Simulation summary

Within PBEsol, Al₄Ta₂Ti₈C₅Cl (Pm, No. 6) (pair in the close arrangement) (remark: doubtful) is found to have an energy change ΔE on forming the pair from isolated defects of 0.310 eV.

A neutral missing I atom (VI) in Cs₂TeI₆ (cesium hexaiodotellurate(IV)) (Fm-3m, No. 225) (calculated in a cell of 36 atoms) was studied in vdW-DF, where its calculated HOMO-LUMO gap equals 0.267 eV.

MoHfGe (100) (Pnma, No. 62) (3.5 Å slab) was studied in r²SCAN, where its surface formation energy equals 2.60 J m-2.

Ga replacing Li (GaLi) in Mg₂BaLi₂Si₂ (R-3m, No. 166) (site fraction 1/14) was studied in PBEsol, where its energy of substitution equals 0.02 eV.

Within r²SCAN, N replacing S (NS) (site 6 of 7) in Zn₇MgS₇Se (P3m1, No. 156) (site fraction 1/21) (remark: doubtful) is found to have a total spin moment m_s of the cell of 0.302 Bohr magnetons and a largest local spin magnetic moment μ_spin of 0.074 Bohr magnetons.

The (001) surface of C54 TiGe2 (Fddd) (8.7 Å film) was studied in PBEsol, where its average nearest-neighbor distance equals 2.613 Å, its distance between the top and bottom atomic planes of the slab equals 6.774 Å and its minimum atomic pair distance r_min equals 2.560 Å.

A neutral missing Rb atom (VRb) in Cd₂KRbAs₂ (P-3m1, No. 164) (24-atom cell, μ_i = μ_i(pure element)) was studied in r²SCAN, where its formation energy equals 2.26 eV.

Within r²SCAN, Tl₃Rb₆As₂P (C2, No. 5) is found to have a calculated band-gap energy of 0.46 eV.

Within LDA (VWN), SnGa₂Pt₇ (I4/mmm, No. 139) is found to have an electronic density of states near the Fermi level (within about 0.2 eV) of 0.334 states/eV per atom.

NbMo2S2Se4 (Cm) was studied in r2SCAN+D3(BJ), where its electronic density of states near the Fermi level (within about 0.2 eV) equals 0.372 states/eV per atom.

Within HSE06, Fe5Co (P-3m1) is found to have an electronic density of states near the Fermi level (within about 0.2 eV) of 0.456 states/eV per atom, a spin polarization near the Fermi level of -58.93 % and a largest local spin magnetic moment μ_spin of 3.006 Bohr magnetons.

SnCdPbSe₃ (C2, No. 5) was studied in mTASK, where its absorption edge at α = 10 μm⁻¹ equals 1.881 eV, its reflectance (589 nm) equals 41.14 %, its real refractive index (589 nm) equals 4.284, its imaginary part of the refractive index at 589 nm equals 1.092, its real refractive index (193 nm) equals 1.002 and its imaginary part of the refractive index at 193 nm equals 1.792.

Within HSE06, a neutral H vacancy in K2CdAsH (P21/m) (30-atom cell, from the pure elements) is found to have a formation energy of 0.76 eV.

Ir₂WV (Imma, No. 74) was studied in PET-OMat-S (machine-learned potential) (remark: doubtful: the cell and its end members may not have kept one structure), where its mixing energy relative to VIr and WIr in the Cmmm structure equals 16.00 meV/atom.

Co replacing Fe (CoFe) in FeCsF₄ (Pbcm, No. 57) (25% Co substitution) was studied in HSE06 (remark: not the ground state), where its calculated HOMO-LUMO gap equals 3.346 eV, its total spin moment m_s of the cell equals 19 Bohr magnetons and its largest local spin magnetic moment μ_spin equals 4.246 Bohr magnetons.

ZrTl₂Se₃ (010) (P2₁/m, No. 11) (6.0 Å slab) was studied in HSE06, where its calculated band-gap energy equals 2.15 eV.

Within r²SCAN, neutral He in an interstitial position (Heᵢ) in SnAgPd₂ (P4/mmm, No. 123) (32-atom cell, μ_i = μ_i(pure element)) is found to have a formation energy of 2.74 eV.

Within HSE06, the (100) surface of K4H3F (I4/mmm) (5.5 Å film) is found to have a calculated band-gap energy of 3.85 eV.

Within r²SCAN, SrScAgSSe2 (Cmcm) is found to have a θ_D from the mean sound velocity of 281.8 K.

Li₄Rb₃CsSi₂O₈ (P1, No. 1) was studied in PBEsol, where its mixing energy relative to Rb₂Li₂SiO₄ and Cs₂Li₂SiO₄ in the P-1 structure equals -1.265 meV/atom.

MgSrGe₃ (001) (Cmcm, No. 63) (8.1 Å slab) was studied in HSEsol (remark: doubtful), where its vacuum work function equals 4.00 eV.

Al₃Cu₃Ag (11-20) (R3m, No. 160) (6.9 Å slab) was studied in LDA, where its vacuum work function equals 4.39 eV.

P replacing C (PC) in ZrHfCN (I-4m2, No. 119) (site fraction 1/8) was studied in r2SCAN+SOC, where its electronic density of states near the Fermi level (within about 0.4 eV) equals 0.245 states/eV per atom.

A (110) slab of Al₂CoFe (with a thickness of about 8 Å) was studied in PBEsol, where its magnetic moment per atom equals 0.35 Bohr magnetons per atom.

Ru₂Cr (100) (Pnma, No. 62) (10.3 Å slab) was studied in rev-vdW-DF2, where its electronic density of states near the Fermi level (within about 0.2 eV) equals 1.098 states/eV per atom.

P replacing Se (PSe) in CrTa₂S₅Se (Cm, No. 8) (site fraction 1/4) was studied in HSE06+D3(BJ) (remark: doubtful: the cell isn't fully relaxed), where its energy of substitution equals 1.49 eV.

Within TASK, Ga₁₀Fe₂TaHf (I4/mmm, No. 139) is found to have a calculated band-gap energy of 0.00 eV.

La3RuSn (P21/m) was studied in PBEsol, where its atomic volume equals 28.2 A^3/atom.

Ag replacing In (AgIn) in InPd₂Hf (P4/mmm, No. 123) (25% Ag-doped, at a (001) biaxial strain of +1.6% (ordered structure's axes)) was studied in LDA+SOC, where its electronic density of states near the Fermi level (within about 0.4 eV) equals 0.597 states/eV per atom.

Within PBEsol, ZnAs₂ (zinc diarsenide) (Pna2₁, No. 33) is found to have an atomic volume of 23.1 A^3/atom. Measurements on ZnAs2 (P21/c) find a volume of 23.29 Å³/atom (diffraction).

Within HISS, Zn₂NiSc₃ (110) (P4/mmm, No. 123) (9.1 Å slab) is found to have a vacuum work function of 3.75 eV.

Within r2SCAN+D3(BJ), a neutral Li-on-Re antisite defect (LiRe) in ReLi₂O₃ (R-3c, No. 167) (calculated in a cell of 48 atoms) is found to have an electronic density of states near the Fermi level (within about 0.4 eV) of 0.166 states/eV per atom, a spin polarization near the Fermi level of 25.29 %, a total spin moment m_s of the cell of 11.92 Bohr magnetons and a largest local spin magnetic moment μ_spin of 1.751 Bohr magnetons.